Calculated properties

Formula & Symmetry & Case & Functional & Remark & Result & measured \\
\hline
GaAlN$_2$ & P3m1 & - & GW (G0W0 from PBE) & - & calculated bandgap 4.0 eV & - \\
cubic perovskite CsCaF3 & Pm-3m & +1% biaxial strain in the (001) plane & LDA & - & electron band mass 0.45 m0 & - \\
Cd1 F6 K2 Mn1 & #123 & - & PBE+U & - & unit-cell parameter a 4.378 Å; c lattice constant 8.719 Å & - \\
Cr$_2$SeTe & Pmn2$_1$ & +2.4% uniaxial strain along [100], other dimensions held & PBEsol & - & density of electronic states g(E) within roughly 0.2 eV on either side of the Fermi level 0.699 states/eV per atom; highest spin magnetic moment among all atomic sites 3.317 Bohr magnetons; E$_{strained}$ − E$_{unstrained}$ 3.317 meV/atom; axial stress under uniaxial loading (tensile positive) 2.312 GPa & - \\
Fe$_2$N$_3$ & P-3m1 & - & PBEsol & - & average volume per atom 8 Å³ per atom & - \\
full-Heusler MnFe$_2$Si & - & - & PBE & - & net magnetic moment μ 0.8 Bohr magnetons per atom & saturation moment per atom 0.575 μB (saturation magnetization) \\
Ba3SrZr2O8 & Amm2 & +1.5% uniaxial strain along [001] & r2SCAN & - & unit-cell parameter a 5.890 Å; unit cell dimension b 5.890 Å; c lattice constant 13.50 Å; ρ 5.744 g/cm^3; average distance from each atom to its closest neighbor 2.252 Å; shortest Ba nearest-neighbour distance 2.596 Å & - \\
Ti$_4$GeSi$_7$ & C2 & +1.2% uniaxial strain along [001] & PET-OMat-S (machine-learned potential) & - & average volume per atom 15 Å³ per atom & - \\
La$_2$MoSbSe$_2$ & P-4m2 & at 2 GPa & PBE & - & density of electronic states g(E) within roughly 0.2 eV on either side of the Fermi level 0.783 states/eV per atom & - \\
CrVS$_4$ & P2/m & - & optB88-vdW & - & net magnetic moment μ 0.0 Bohr magnetons per atom & - \\
Sc4InN5 & I4/m & - & rev-vdW-DF2 & - & calculated minimum direct band gap 1.491 eV & - \\
Ga$_{2}$AlInS$_{6}$ & Cm & - & MACE-MPA-0 (machine-learned potential) & without LO-TO splitting & highest phonon wavenumber at q = 0 (without LO–TO splitting) 354 1/cm & - \\